[optB88-vdW] WMoS3Se (space group No. 156), biaxial ε∥ = +2%, (0001) plane: directionally averaged hole effective mass (harmonic mean) = 0.700 mₑ, E_strained − E_unstrained = 12.11 meV per atom, mean in-plane stress (negative in compression) = 4.947 GPa
[PET-MAD-S 1.6 (machine-learned potential)] Sn3Ge2Si (space group Cm): formation energy per atom = 0.09 eV/atom
[r2SCAN+D3(BJ)] antifluorite K2Te, +4.5% [001]/[110] shear strain: average electron effective mass = 0.31 mₑ
[PBE+D3(BJ)] In3GaSe3S (space group No. 156), biaxial ε∥ = -4.5%, (0001) plane: cell volume per atom = 25.5 Å³ per atom
[PET-MAD-S 1.6 (machine-learned potential)] BaSb2 (space group No. 191): lowest optical phonon frequency at Γ (imaginary shown as negative) = -32.36 cm-1
[MACE-MPA-0 (machine-learned potential)] Fe3Pt2Ni7 (space group Pmmm): lowest optical phonon frequency at Γ (imaginary shown as negative) = 83.74 cm-1
[PBE] Re2MoO9 (space group I4/mmm), I4/mmm order with 67% unlike pairs: D_calc = 6.253 g cm⁻³, average nearest-neighbor distance = 1.877 Å, lattice parameter along the a axis = 5.350 Å, c = 22.72 Å
[SCAN] Au: cell volume per atom = 17.4 Å³ per atom; vs experiment: volume = 16.96 Å³/atom (diffraction)
[r2SCAN] NbWZrS6, two-dimensional structure: WF = 6.08 eV
[MACE-MPA-0 (machine-learned potential)] LaFeO3 (space group No. 167), R3c starting geometry: cell volume per atom = 12.6 Å³ per atom; vs experiment: LaFeO3 (Pnma): volume = 12.11 Å³/atom (diffraction)
[PBE] Nb2Mo3Co3 (space group No. 38): lattice parameter along the a axis = 4.383 Å, unit cell dimension b = 5.200 Å, c = 10.16 Å, D_calc = 9.331 g cm⁻³, average nearest-neighbor distance = 2.579 Å
[LDA] Ti4ZnGaC2 (space group No. 187): electronic density of states near the Fermi level (within about 0.2 eV) = 0.609 states/eV per atom
[PBE+D3(BJ)] HfS3 (space group No. 11), biaxial ε∥ = +3%, (001) plane (remark: doubtful): average electronic part of the relative permittivity = 7.325, n_avg (long-wavelength limit, mean over directions) = 2.707
[PBE] ordered PbSi0.5Ge1.5 (space group No. 8): electronic density of states near the Fermi level (within about 0.2 eV) = 0.133 states/eV per atom, G_VRH = 25.46 GPa, E_VRH = 64.07 GPa, Poisson's ratio (Voigt–Reuss–Hill average) = 0.258, longitudinal wave speed cL in a polycrystal = 3.533 km/s, speed of sound (shear waves, polycrystal) = 2.017 km/s
[PBEsol] Cd2SiMoO7 (space group No. 8), ε = -3% along [010], all other strain components zero: computed band-gap energy = 2.31 eV
[PBE] Li3Ti2SbO6 (space group No. 12): net magnetic moment μ = 0.17 Bohr magnetons per atom
[r2SCAN] ordered Cd0.5Zn0.5S (space group No. 115): cell volume per atom = 22.2 Å³ per atom
[HSEsol] zinc-blende TiC (space group F-43m): computed band-gap energy = 1.05 eV
[PET-OMat-S (machine-learned potential)] Ru2CoPd (space group P4/mmm): G_VRH = 110.1 GPa, E_VRH = 284.3 GPa, elastic constant C11 = 383.4 GPa, elastic constant C12 = 127.8 GPa, elastic constant C13 = 177.7 GPa, elastic constant C33 = 314.7 GPa
[PBE] Na2Ta2O3S3 (space group R3) (remark: doubtful): average electron effective mass = 0.79 mₑ
[PBEsol] ZnB4Ge (space group Pmmm), at 6 GPa: electronic density of states near the Fermi level (within about 0.2 eV) = 0.198 states/eV per atom
[PET-OMAD-S+D3(BJ) (machine-learned potential)] ordered Mg0.5Zn0.5Se (space group No. 160) (remark: without LO-TO splitting): highest Γ-point phonon frequency = 306 cm-1
[PBEsol] TiTaWN3 (space group No. 6), at 4.5 GPa: electronic density of states near the Fermi level (within about 0.4 eV) = 0.207 states/eV per atom
[PBEsol] HgTe (space group No. 216): G_VRH = 14.24 GPa, E_VRH = 38.37 GPa, elastic constant C11 = 52.47 GPa, elastic constant C12 = 36.51 GPa, elastic constant C44 = 20.98 GPa, Poisson's ratio (Voigt–Reuss–Hill average) = 0.347; vs experiment: shear modulus = 14.6 GPa (290 K, Hill average from single-crystal stiffnesses), Young's modulus = 39.4 GPa (290 K, Hill average from single-crystal stiffnesses), C11 = 54.1 GPa (300 K), C12 = 38.1 GPa (zincblende, 290 K), C44 = 20.4 GPa (single crystal, 290 K), Poisson's ratio = 0.35 (290 K, Hill average from single-crystal stiffnesses)